DFT results

formula, space group, measured, theory, volume [Å³ per atom]
BeAg₂SiSe₄, I4̄, -, r²SCAN, 22.3
CdO, I4/m, CdO (Fm-3m): volume = 12.94 Å³/atom (diffraction), PBEsol+D3, 19.1
HfMoP, P6̄2m, -, PBEsol, 15.3
Ti₃Al₅, Pmm2, -, PET-MAD-S 1.6 (machine-learned potential), 16.3